## IrCoAl2 (space group Fm-3m, no. 225), uniaxial strain ∥ [111]: +1%
MACE-MPA-0 (machine-learned potential) results
mean atomic volume: 13 Å3/atom

## rock-salt NbC, (111) plane strained biaxially by -3%
DFT (r2SCAN) results
mean atomic volume: 11 Å3/atom
measured: unstrained NbC (Fm-3m): volume 11.16 Å³/atom (diffraction)

## HgCdTe2 (space group Ima2, no. 46)
rev-vdW-DF2 results
mean atomic volume: 37 Å3/atom

## Cs2NaYCl6 (space group Fm-3m)
PET-MAD-S 1.6 (machine-learned potential) results
mean atomic volume: 31 Å3/atom
measured: volume 30.97 Å³/atom (diffraction)

## In5Al3N8 (space group C2/m)
DFT (r2SCAN) results
mean atomic volume: 11 Å3/atom

## rock-salt HfN (space group Fm-3m)
CHGNet 0.3.0 (machine-learned potential) results
mean atomic volume: 12 Å3/atom
measured: volume 11.53 Å³/atom (diffraction)

## WTiO4 (space group C2/m), -1.5% biaxial strain in the (001) plane
DFT (PBE) results
mean atomic volume: 12 Å3/atom

## CoAl (space group R-3m), -0.75% uniaxial strain along [11-20]
SevenNet-0 (machine-learned potential) results
mean atomic volume: 13 Å3/atom

## Li8TiO6 (space group R-3, no. 148)
PBE+U results
mean atomic volume: 9 Å3/atom

## SnGe9Si2 (space group P3m1, no. 156), (0001) plane strained biaxially by +1.2%
CHGNet 0.3.0 (machine-learned potential) results
mean atomic volume: 24 Å3/atom

## PbZrO3 (space group Amm2, no. 38), uniaxial strain ∥ [100]: -1.6%
DFT (PBE) results
mean atomic volume: 15 Å3/atom
measured: unstrained PbZrO3 (Amm2): volume 14.36 Å³/atom (diffraction)

## Cu2SbBr (space group P3m1)
PBE+D4 results
mean atomic volume: 23 Å3/atom

## Li6PAs (space group P4/mmm, no. 123)
DFT (PBE) results
mean atomic volume: 15 Å3/atom

## B2 NiGa (space group Pm-3m)
DFT (PBEsol) results
mean atomic volume: 12 Å3/atom
measured: volume 12.09 Å³/atom (diffraction)

## rock-salt NaF (space group Fm-3m, no. 225), (001) plane strained biaxially by +2%
DFT (r2SCAN) results
mean atomic volume: 12 Å3/atom
measured: unstrained NaF (Fm-3m): volume 12.49 Å³/atom (341 K, diffraction)

## Co3NiSi8 (space group Pm-3m), +0.8% uniaxial strain along [001]
DFT (PBE) results
mean atomic volume: 13 Å3/atom